Crystal  Space group  Case  Functional  Remark  Result  experiment
θ-TaN  P-6m2, no. 187  strained +2.25% in shear between [1-100] and [11-20]  PET-OMat-S (machine-learned potential)  -  energy relative to the unstrained cell 3.809 meV/atom; shear stress 4.997 GPa  -
Kr  P6_3/mmc, no. 194  -  optB86b-vdW  -  electron effective mass 0.53 m_e  Kr (solid, Fm-3m): electron mass = 0.5 m_e (from Wannier series of methyl iodide impurity, impurity absorption spectra)
V3Mn2Al  P4/mmm, no. 123  -  DFT (PBEsol)  -  bulk modulus 206 GPa  -
ordered Ga0.625Al0.375P  Amm2, no. 38  -  HSE06 hybrid DFT  -  theoretical smallest direct gap 2.304 eV  -
CdSn3O4  I4mm  at 2 GPa  MACE-MPA-0+D3(BJ) (machine-learned potential)  -  volume 17 Å³/atom  -
VCo3  Pm-3m, no. 221  (001) plane strained biaxially by +0.8%  PET-OMat-S (machine-learned potential)  -  volume 11 Å³/atom  unstrained VCo3 (P6/mmm): volume = 11.21 Å³/atom (diffraction)
RuCu5Pd3  Imm2  -  DFT (PBEsol)  -  density of states within about 0.2 eV of the Fermi level 0.934 states/eV per atom; spin polarisation near the Fermi level -23.06 %; largest spin moment on one atom 0.828 μB  -
Pt5LiAg2  I4/mmm, no. 139  -  PET-MAD-S 1.6 (machine-learned potential)  -  lowest optical phonon at the zone centre (negative if imaginary) 62.82 cm⁻¹  -
monoclinic Cu2SiS3  Cc  -  r2SCAN0  -  theoretical band gap 3.6 eV  band gap = 2.56 eV (powder)
C2H8FN4O4P  Cc, no. 9  under uniaxial strain of -1.6% in the [001] direction  HSE06+D3  -  theoretical smallest direct gap 6.694 eV; energy relative to the unstrained cell 0.293 meV/atom; uniaxial stress, positive in tension -0.272 GPa  -
NbRe  Cmmm, no. 65  -  MS2  -  volume 16 Å³/atom  -
Zr2PtNiSi4  Pm  +3% biaxial strain in the (100) plane  TPSS  -  density of states within about 0.2 eV of the Fermi level 0.536 states/eV per atom  -
Ba3Fe2PbO9  P-3m1, no. 164  -  HLE17  not the ground state  theoretical band gap 0.0 eV  -
α-NbO2  I41/a  +0.5% biaxial strain in the (001) plane  r2SCAN meta-GGA  -  lowest optical phonon at the zone centre (negative if imaginary) 73.28 cm⁻¹  -
beta-As2Te3  R-3m  +2.25% biaxial strain in the (0001) plane  r2SCAN+D4  -  volume 29 Å³/atom  unstrained As2Te3 (C2/m): volume = 28.25 Å³/atom (diffraction)
Ba3La6CoCu2  P-31c  -  HSE06 hybrid DFT  -  density of states within about 0.4 eV of the Fermi level 1.288 states/eV per atom  -